Computed values

Compound	Space group	System	Functional	Remark	Result	experimental value
HfO2	C2/m, monoclinic	-	PET-OMAD-S (machine-learned potential)	-	G_Hill 54.32 GPa; aggregate Young's modulus Y (VRH) 147.9 GPa; Poisson's ratio νH in the Hill approximation 0.362; longitudinal wave speed cL in a polycrystal 5.542 km/s; transverse acoustic velocity vT in polycrystalline form 2.581 km/s; elastic Debye temperature θD 356.6 K	HfO2 (P21/c): shear modulus = 109.2 GPa (powder, sonic resonance at room temperature), Debye temperature = 484 K (polycrystal, from elastic constants, from sonic-resonance elastic moduli); HfO2 (monoclinic, P21/c): Young's modulus = 246 GPa (ceramic, 298 K); HfO2 (phase not stated): Poisson's ratio = 0.2
FeCuN	P4/nmm, tetragonal	at 4 GPa	r2SCAN	-	relative volume variation -2.467 %	-
In3Al3NP5	P3m1	+1.5% uniaxial strain along [1-100]	rMS-RPBEl	-	strain energy per atom 1.431 meV per atom; σ (uniaxial, tension positive) 1.575 GPa	-
AlCo3Ge2	P6/mmm, hexagonal	-	r2SCAN	-	ΔHf -0.15 eV atom⁻¹	-
Na2AgAsSe4	I-4, tetragonal	-	MACE-MPA-0 (machine-learned potential)	-	bulk modulus K 22 GPa	-
Ba4MgTe5	I4/mmm, tetragonal	-	vdW-DF2	-	orientationally averaged effective hole mass (harmonic average) 0.535 m_e	-
B5N3AsP	Amm2, orthorhombic	-	PET-OMAD-S (machine-learned potential)	-	atomic volume 10.5 Å³ per atom	-
Sr3Si5	P-62m, hexagonal	-	HSE06	-	bulk modulus K 48 GPa	-
Cd3Hg2SeTe4	I-4m2	-	SG4	-	C44 18.04 GPa; Poisson's ratio νH in the Hill approximation 0.361; longitudinal wave speed cL in a polycrystal 3.007 km/s; transverse acoustic velocity vT in polycrystalline form 1.403 km/s; elastic Debye temperature θD 146.3 K	-
Nb2C	P-3m1, trigonal	+2.4% biaxial strain in the (10-10) plane	PBEsol	without LO-TO splitting	ω_max(Γ) 673 cm⁻¹	-
CsKLiP	R3m, rhombohedral	-	PET-OMat-S (machine-learned potential)	-	bulk modulus K 7 GPa	-
CuTlGeS4	I-4, tetragonal	-	PBEsol	-	atomic volume 22.4 Å³ per atom	-